Computed values

According to DFT-PBE, PtTiSi in F$\bar{4}$3m (-0.8% biaxial strain in the (001) plane) (remark: without LO-TO splitting) has a highest phonon wavenumber at q = 0 (without LO–TO splitting) of 290 cm-1.

At the MACE-MPA-0 (machine-learned potential) level, CuRhTi$_{2}$ in P4/mmm shows a G$_{Hill}$ of 25.40 GPa, a Hill-averaged Young's modulus of 71.95 GPa, a C11 of 151.7 GPa, a C12 of 146.4 GPa, a C13 of 136.4 GPa and a C33 of 152.5 GPa.

At the DFT-PBEsol level, HfTi3Nb2N6 in P3m1 (at 4 GPa) shows a unit-cell parameter a of 3.031 Å, a cell parameter along the c axis of 15.00 Å, a ρ of 8.241 g/cc, a mean nearest-neighbour distance of 2.139 Å, a minimum first-shell coordination distance d$_{min}$ of Hf of 2.183 Å and a d$_{max}$ from Hf to its first coordination shell of 2.196 Å.

According to PBE+D3(BJ), NbMoS$_{2}$Se$_{2}$ in P3m1 has a cell volume per atom of 19 Å3/atom.

According to DFT-PBE, CO$_{2}$ in C222$_{1}$ has a theoretical minimum direct band gap of 6.892 eV.

According to revTPSS, ordered In$_{0.5}$Al$_{0.5}$N in R3m (+1.6% uniaxial strain along [0001], other dimensions held) (remark: doubtful: the gap is so narrow that the bands may be inverted) has an electron effective mass m* of 0.07 m0.

At the SevenNet-0 (machine-learned potential) level, In$_{2}$Pd in R3m shows a lowest zone-center optical phonon frequency (negative if imaginary) of 70.03 cm-1.

When Zr2N2S (P63/mmc) at ambient pressure is measured, the volume is 14.47 Å³/atom (diffraction). According to DFT-PBEsol, beta-Zr$_{2}$N$_{2}$S (at 3 GPa) has a cell volume per atom of 14 Å3/atom.

At the DFT (LDA) level, WGeSi in P4mm shows a density of states within about 0.4 eV of the Fermi energy of 0.190 states/eV per atom.

According to DFT-PBEsol, ordered Zn$_{0.25}$Mg$_{0.75}$ in P6$_{3}$/mmc (on the lattice of ZnPb3) has a density of states within about 0.2 eV of the Fermi energy of 0.487 states/eV per atom.

At the PET-OMat-S (machine-learned potential) level, 3C-SiC in F$\bar{4}$3m (+2.4% uniaxial strain along [001], other dimensions held) shows an E$_{strain}$ of 7.116 meV/atom and a uniaxial stress σ (positive in tension) of 8.993 GPa.

At the optB88-vdW level, ordered Sn$_{0.3}$Si$_{0.7}$ in I$\bar{4}$m2 (-0.75% uniaxial strain along [001]) shows a density of states within about 0.2 eV of the Fermi energy of 0.129 states/eV per atom.